r2SCAN predicts that CuFeC5N6O (I4mm) (under biaxial strain of +2.4% in the (001) plane) has a volume of 20.4 Å3/atom.
r2SCAN predicts that Zr3Hf5S4 (Cm) has a volume of 19.7 Å3/atom.
vdW-DF-cx predicts that MgS (magnesium sulfide) (R3m) has a volume of 23.4 Å3/atom. Experimentally, MgS (Fm-3m) has a volume of 17.61 Å³/atom (diffraction).
PBEsol predicts that GaAlP2 (R3m) has a volume of 20.3 Å3/atom.
PET-OMAD-S (machine-learned potential) gives NbK2SbO6 (Fm-3m) a volume of 12.6 Å3/atom.
PET-MAD-S 1.6 (machine-learned potential) predicts that Ca2NH (calcium nitride hydride) (P-3m1) has a volume of 16.2 Å3/atom. Measurements on Ca2NH (Fd-3m) find a volume of 16.28 Å³/atom (293 K, diffraction).
PBEsol gives Fe3Al (triiron aluminide) (Fm-3m) (under biaxial strain of +2.4% in the (111) plane) a volume of 11.8 Å3/atom.
PBEsol predicts that Ga2In3P3As2 (Imm2) (under biaxial strain of +2% in the (001) plane) has a volume of 24.7 Å3/atom.